DFT results

At the r2SCAN meta-GGA level, the (11-20) surface plane of MgSc₄C₂S in P-6m2, No. 187 (film thickness 5.0 Å) shows an electron work function of 3.12 eV.

According to r2SCAN meta-GGA, La₂Cu₄AsP₃ in Amm2, No. 38 has a DOS within ~0.4 eV of EF of 0.357 states/eV per atom and a mixing energy relative to LaCu₂P₂ and LaCu₂As₂ in the I4/mmm structure of 1.178 meV atom⁻¹.

At the DSH level, Bi substituting for Ge in GeF₂ in P2₁2₁2₁, No. 19 (site fraction 1/8) (remark: doubtful) shows a theoretical maximum bandgap in the neighbourhood of the Fermi energy of 3.297 eV.

At the AM05 level, Bi substituting for Te (next to 3 Ba, 2 Ca and 1 Sr) in Ba₂SrCaTe₄ in P2/m, No. 10 (site fraction 1/16) shows a net spin magnetisation per cell of 0.996 μ_B and a largest single-site spin moment (m_max) of 0.297 μ_B.

At the DFT-LDA level, ZrCuSiP in P4/nmm shows a DOS within ~0.2 eV of EF of 0.166 states/eV per atom.

Experimentally, NiCl2 (R-3m) has an ordered moment of 2.11 μB (for Ni). According to vdW-DF2, NiCl₂ in P6₃mc, No. 186 has a largest single-site spin moment (m_max) of 1.448 μ_B.

At the r2SCAN meta-GGA level, the (010) surface plane of Ag₂PdO₂ in Immm, No. 71 (film thickness 6.7 Å) shows an electron work function of 4.82 eV.

At the r2SCAN meta-GGA level, Si substituting for B in RaB₂PbO₆ in R-3, No. 148 (site fraction 1/8) shows a net spin magnetisation per cell of 1 μ_B and a largest single-site spin moment (m_max) of 0.163 μ_B.

At the GGA-PBEsol level, Mn4BeSn7 in Cm (close pair) shows a DOS within ~0.4 eV of EF of 0.615 states/eV per atom, a degree of spin polarisation around EF of -23.39 %, a net spin magnetisation per cell of 16.67 μ_B, a largest single-site spin moment (m_max) of 2.292 μ_B and an energy of the pair relative to the two isolated defects of 0.019 eV.

At the r2SCAN meta-GGA level, Rh3Co4Ti in Pmm2 (remark: doubtful) shows a DOS within ~0.4 eV of EF of 0.979 states/eV per atom, a degree of spin polarisation around EF of -25.19 % and a largest single-site spin moment (m_max) of 1.976 μ_B.

According to GGA-PBEsol, the (100) surface plane of ordered In₀.₈Ga₀.₂P in I-4m2, No. 119 (film thickness 6.1 Å) has an IP of 5.17 eV.

According to r2SCAN meta-GGA, RuBiAs in P21/c has a DOS within ~0.4 eV of EF of 0.619 states/eV per atom.

At the PET-OMAD-S (machine-learned potential) level, the (010) surface plane of ZrTaW₂C₄ in P2₁/m, No. 11 (film thickness 4.7 Å) shows a surface energy σ of 3.11 J m⁻².

According to TM, a neutral missing Y atom in MgY₂ScC in P4/mmm, No. 123 (30-atom host supercell, chemical potentials taken from the elemental phases) (remark: doubtful: it includes the strain energy of another functional's geometry) has a ΔEf of 3.87 eV.

At the PET-OMAD-S (machine-learned potential) level, Ca₂LaN₂ in R-3m, No. 166 (remark: without LO-TO splitting) shows a top zone-centre optical mode of 476 cm-1.

At the DFT-LDA level, the (100) surface plane of UCu₂Si₂ in I4/mmm, No. 139 (film thickness 5.8 Å) (remark: doubtful: it includes the strain energy of another functional's geometry) shows a surface energy σ of 2.20 J m⁻².

When undoped ZnSnP2 (I-42d) is measured, the band gap is 1.45 eV (298 K). At the evGW0@r2SCAN level, Se substituting for Sn in chalcopyrite ZnSnP₂ (site fraction 1/10) shows a theoretical maximum bandgap in the neighbourhood of the Fermi energy of 1.096 eV and a theoretical E_LUMO − E_HOMO of 1.096 eV.

At the optB86b-vdW level, In substituting for W in scheelite-type BaWO4 in I41/a (1 in 8) shows a net spin magnetisation per cell of 2.995 μ_B and a largest single-site spin moment (m_max) of 0.520 μ_B.

According to r2SCAN meta-GGA, the (11-20) surface plane of CsReCl₆ in R-3, No. 148 (film thickness 14.0 Å) has a net spin moment of 0.25 Bohr magnetons per atom.

At the r2SCAN meta-GGA level, Ta substituting for Nb in cubic perovskite BaNbO3 in Pm-3m (1 in 8) shows a lattice parameter a of 4.100 angstrom, an average distance from the impurity site to the 6 nearest atoms of 2.018 angstrom and a volume change per atom of 0.012 %.

According to N12, Y₂ZnAl in P4/mmm, No. 123 has a DOS within ~0.2 eV of EF of 0.620 states/eV per atom and a Fermi-surface average of vF of 3.473 10⁵ m/s.

At the BLYP level, the (001) surface plane of TaTi₂O₆ in P4₂/mnm, No. 136 (film thickness 8.9 Å) (remark: doubtful: it includes the strain energy of another functional's geometry) shows a surface energy σ of 0.92 J m⁻².

At the r2SCAN meta-GGA level, NaMgLaTeO₆ in P2₁/m, No. 11 shows a median optical excitation energy of 9.915 eV.

According to BEEF-vdW, a (110)-cut slab of Pt₃Ag₇ (thickness ≈ 9 Å, indexed as {111} in the underlying cubic cell, Hg substituted for the outermost Ag) (remark: doubtful) has a DOS within ~0.2 eV of EF of 0.500 states/eV per atom.

According to HSE06 hybrid DFT, the (10-10) surface plane of Sc₂RhGa₃ in P6₃/mmc, No. 194 (film thickness 13.6 Å) has a DOS within ~0.2 eV of EF of 0.403 states/eV per atom.

At the r2SCAN meta-GGA level, the (001) surface plane of SrSeO₃ in P2₁/m, No. 11 (film thickness 6.2 Å) shows a theoretical direct band gap of 4.976 eV.

According to r2SCAN meta-GGA, Ti8SiGeC4S2 in Imm2 has a density ρ of 4.820 g/cm3, a ⟨dNN⟩ of 2.254 angstrom, a lattice parameter a of 3.134 angstrom, a b of 24.09 angstrom, a lattice parameter c of 5.438 angstrom and a mean bond length at the Si site for 6-fold coordination of 2.718 angstrom.

At the GGA-PBEsol level, the (100) surface plane of Fr₂AsOF₅ in I4mm, No. 107 (film thickness 9.5 Å) (remark: doubtful: the cell isn't fully relaxed) shows an IP of 5.95 eV.

At the vdW-DF-cx level, the (001) surface plane of LiO₂ in Pbca, No. 61 (film thickness 3.7 Å) shows an E_vac − E_CBM of 5.45 eV.

At the HSE06 hybrid DFT level, Sr₆NbO₈ in I4/mmm, No. 139 shows a DOS within ~0.4 eV of EF of 0.300 states/eV per atom.

At the HSE06 hybrid DFT level, the (010) surface plane of V₅Ru₆Si in Cmmm, No. 65 (film thickness 19.0 Å) shows an electron work function of 4.90 eV.

According to GGA-PBEsol, a neutral missing Ba atom in BaPd₂Al₅ in Immm, No. 71 (supercell size: 32 atoms) has a DOS within ~0.4 eV of EF of 0.383 states/eV per atom.